Simulation summary

SiGe (Pmma, orthorhombic), (001) surface plane, 22.0-Å-thick slab passivated with hydrogen by PBE+rVV10L -> VBM depth below vacuum 4.49 eV
Al2GaSb2As (Imm2, orthorhombic), (100) surface plane, 6.4 Å thin film by PET-MAD-S 1.6 (machine-learned potential) -> surface formation energy 0.66 J/m^2
Ti2ZrHfGe4Si4 (C2, monoclinic) by WC -> N(E) within ~0.4 eV of EF 0.355 states/eV per atom
Bi2Sb4Se6Te3 (C2/m, monoclinic) by r2SCAN+D3(BJ) -> conduction-band effective mass 0.13 m_e
cubic PdS2 by PET-OMAD-S (machine-learned potential) -> enthalpy of formation -0.31 eV per atom [experimental value: PdS2 (Pbca): formation enthalpy -78 kJ/mol, or -0.27 eV per atom (give or take 0.044, at 298 K)]
VZrTe8 (P422, tetragonal) by DFT (PBE) -> computed Eg 0.00 eV
Mo (Im-3m), Ru substituting for Mo, 1 in 32 by DFT (PBE) -> length of lattice vector a 3.158 angstrom, average of the 8 shortest interatomic distances from the doping site 2.756 angstrom, per-atom volume change ΔV/V0 -0.362 %
rock salt MgS (Fm-3m, cubic), (110) surface plane, 14.6 Å thin film by DFT (PBEsol) -> mean nearest-neighbour distance 2.515 angstrom, slab thickness between the outermost nuclei 12.96 angstrom, minimum interatomic distance 2.441 angstrom
Sn3CaS4 (Pm-3m, cubic) by r2SCAN meta-GGA -> enthalpy of formation -0.93 eV per atom
TaSSe (P3m1) by r2SCAN+rVV10 (remark: doubtful) -> N(E) within ~0.4 eV of EF 0.607 states/eV per atom
natrite (Na2CO3), boron replacing carbon, 25% B substitution by r2SCAN+D3(BJ)-ATM -> M_tot per cell 1 μB, maximum atom-resolved spin moment 0.235 μB
VBiP2Br2 (Pm, monoclinic) by r2SCAN meta-GGA -> maximum atom-resolved spin moment 0.768 μB